rVV10 gives SnBi₄S₇ (P3̄m1, trigonal) a volume of 26.6 Å³ per atom.
GGA-PBEsol gives MoAs₂ (C2/m, monoclinic) (+3% uniaxial deformation along [001]) a lowest optical phonon at the zone centre (negative if imaginary) of 131.2 cm⁻¹.
RPA@r²SCAN gives TiN (P6₃/mmc, hexagonal) (initial symmetry P63/mmc) an energy relative to the rocksalt structure of 180.6 meV/atom.
GFN1-xTB (tight binding) predicts that B₂NAs (P4̄m2, tetragonal) has a computed band gap of 2.05 eV.
Experimentally, MgTe (F-43m) has a band gap of 3.5 eV (quoted in the Experimental column of Table 1). GGA-PBEsol gives NaCl-type MgTe a computed smallest direct gap of 2.240 eV.
HISS+SOC gives InAl₂PAs₂ (Immm, orthorhombic) a density of states within about 0.2 eV of the Fermi level of 0.282 states/eV per atom.
GGA-PBEsol gives Co₂Si₃ (P3̄m1, trigonal) a volume of 11.6 Å³ per atom.
PET-OMat-S (machine-learned potential) gives CaLaCoGa (F4̄3m, cubic) (remark: not the ground state) a formation energy of -0.11 eV per atom.
r2SCAN meta-GGA predicts that Ti3Cr2 (R-3m) has a volume of 14.5 Å³ per atom.
MACE-MPA-0 (machine-learned potential) gives V₂Fe (P3̄m1, trigonal) (at 2.5 gigapascals) (remark: without LO-TO splitting) a highest zone-center phonon of 285 cm⁻¹.
GW (G0W0 from HSE06) predicts that Nb₂Os₃Sn₂ (R3m, rhombohedral) has a computed smallest direct gap of 1.005 eV.
GGA-PBEsol gives FrCs₂I₃Br₆ (C2/m, monoclinic) (remark: doubtful) a hole mass (harmonic mean over directions) of 1.278 m_e.
MS-PBEl predicts that Sc3In3AlGaN8 (P2/m) (remark: doubtful) has a hole mass (harmonic mean over directions) of 0.523 m_e.
GGA-PBEsol gives Ti₂AlN MAX phase a density of states within about 0.2 eV of the Fermi level of 0.460 states/eV per atom.
r2SCAN meta-GGA gives Cd4Zn2Se2Te3S (P1) (+2% biaxial strain in the (100) plane, other dimensions held) a lowest optical phonon at the zone centre (negative if imaginary) of 37.82 cm⁻¹.
Stillinger-Weber (force field) predicts that ZnCd₄S₂Se₃ (R3m, rhombohedral) (biaxially strained by +2% in the (0001) plane) has a volume of 26.1 Å³ per atom.
PET-OMat-S (machine-learned potential) predicts that Al₂TeSe₄ (I4/m, tetragonal) (at 1.5 gigapascals) has a volume of 26.2 Å³ per atom.
r2SCAN meta-GGA predicts that LuZnAl (Imma, orthorhombic) has a Drude plasma energy (mean over directions) of 5.206 eV and a resistivity times mean free path, ρλ (mean over directions) of 12.06 10⁻¹⁶ Ω m².
GGA-PBEsol predicts that Ba₂SeH₂ (I4/mmm, tetragonal) (biaxially strained by -1% in the (100) plane) has a computed smallest direct gap of 2.007 eV.
GGA-PBEsol predicts that CdZn₂STe₂ (C222, orthorhombic) has a density of states within about 0.2 eV of the Fermi level of 0.018 states/eV per atom, a shear modulus (Hill average) of 24.37 GPa, a Young's modulus (Hill average) of 64.31 GPa, a Poisson's ratio (Hill average) of 0.320, a longitudinal speed of sound in a polycrystal of 3.871 km/s and a transverse speed of sound in a polycrystal of 1.994 km/s.
DFT-LDA gives Bi₄As₂S₃ (P3̄m1, trigonal) a volume of 25.2 Å³ per atom.
GGA-PBEsol gives Mg₂SnGeAs₄ (I4̄, tetragonal) a hole mass (harmonic mean over directions) of 0.134 m_e, a shear modulus (Hill average) of 23.04 GPa, a Young's modulus (Hill average) of 60.47 GPa, an elastic constant C11 of 76.36 GPa, an elastic constant C12 of 42.31 GPa and an elastic constant C13 of 44.68 GPa.
r²SCAN+SOC gives ordered CdSe₀.₅Te₀.₅ (P3m1, trigonal) a volume of 32.0 Å³ per atom.
WC predicts that CaMg₆Y (P6̄m2, hexagonal) has a density of states within about 0.2 eV of the Fermi level of 0.783 states/eV per atom.
GGA-PBEsol predicts that Ag₂O (Imma, orthorhombic) has a highest zone-centre vibration of the computed cell of 482.2 cm⁻¹.
HSE06 hybrid DFT predicts that RbMgCl3 (Pm-3m) (+0.5% biaxial strain in the (110) plane) (remark: without LO-TO splitting) has a highest zone-center phonon of 247 cm⁻¹.
r2SCAN meta-GGA gives LaYO₂H₂ (P4̄m2, tetragonal) ((1,1) superlattice) a hole mass (harmonic mean over directions) of 1.588 m_e.
GGA-PBEsol predicts that ordered MgSe₀.₅Te₀.₅ (P3m1, trigonal) (at 6 gigapascals) has a volume of 26.3 Å³ per atom.
GGA-PBEsol predicts that Al₂CS (P4̄m2, tetragonal) has an elastic Debye temperature of 667.6 K.
r2SCAN meta-GGA predicts that CsCl₂ (I4/mmm, tetragonal) has a lattice constant a of 4.775 Å, a lattice constant c of 20.76 Å, a density of 2.859 g/cm³, a mean distance to the nearest neighbour of 2.793 Å, a shortest distance from Cl to its first shell of neighbours of 2.172 Å and a longest distance from Cl to its first shell of neighbours of 2.751 Å.
r2SCAN meta-GGA predicts that BaAuGa₃ (I4mm, tetragonal) has a phonon-limited resistivity at 300 K of 22.6 μΩ cm.
r²SCAN+SOC predicts that Cd₄ZnS₄Te (Imm2, orthorhombic) (remark: doubtful: it includes the strain energy of another functional's geometry) has a formation energy of -0.76 eV per atom.